Computed values

Formula	Symmetry	System	Method	Atomic volume [Å^3/atom]	experiment
EuPdTl2	Cmcm	-	r²SCAN	24.9	volume = 24.55 Å³/atom (diffraction)
Ca3Fe2O5Br2	Cmmm	-	r2SCAN+rVV10	16.3	-
CaNi2CuIn2	P6/mmm	-	r²SCAN	17.8	-
Fe2SiO6	P312	-	r2SCAN+U	9.1	-
Mg3ScBN4	Cmcm	-	r²SCAN	11.0	-
BaCaB4O8	P2	-	r²SCAN	12.5	-
MnFe2Co	Fm-3m	-	r²SCAN	12.1	-
YTh3As4	Pm-3m	-	r²SCAN	26.6	-
NaBeAs	P-6m2	-	r2SCAN+rVV10	18.8	NaBeAs (P63/mmc): volume = 18.85 Å³/atom (diffraction)
TiNi6Al	P4/mmm	-	r²SCAN	11.2	-
Ni2Mn5O12	P-1	-	PBE	10.1	-
alpha-GeTe	R3m	-	r2SCAN+D4	28.0	GeTe (Fm-3m): volume = 27.27 Å³/atom (diffraction)
Mo2Be3Si	P63/mmc	-	r²SCAN	10.9	-
Sc2Ni	Fddd	ISPIN = 1	PBE	19.0	-
Ta2IrB6	P-6m2	ISPIN = 1	PBE	9.7	-
NaTaH4	P4/mmm	-	r²SCAN	8.8	-
BaFe2O4	P-62c	-	r2SCAN+U	16.3	BaFe2O4 (Cmc21): volume = 15.40 Å³/atom (diffraction)
VOF2·H2O	Imm2	-	r2SCAN+rVV10	10.9	-
SrCaSiO4	P21/c	-	HSE06	13.1	SrCaSiO4 (Pna21): volume = 13.21 Å³/atom (diffraction)
PbIn6I10	P-31c	-	r2SCAN+rVV10	37.4	-
Zn3W5N8	R3m	-	r²SCAN	10.1	-
NaPdPtZn3	P-6m2	-	r²SCAN	17.1	-
MnMoO3F3	P1	-	r2SCAN+U	12.9	-
KVO3	Pbcm	-	r2SCAN+rVV10	15.2	volume = 15.87 Å³/atom (diffraction)
Fe8Co3Pd5	Pm-3m	-	r²SCAN	13.1	-
YPt2Al	Pnma	-	r²SCAN	18.5	-
Cu3Ga4AlO12	Cm	-	r²SCAN	10.2	-
KPd2Sb2	I4/mmm	-	r²SCAN	24.6	-
NaLi3Au2Bi2	Pm	-	r²SCAN	22.8	-
NbWB	Cmcm	-	PBE	13.0	-
FeTiCl4	C2/m	-	r2SCAN+U+rVV10	22.2	-
Ba4CoRe2O12	R-3m	-	r²SCAN	13.7	-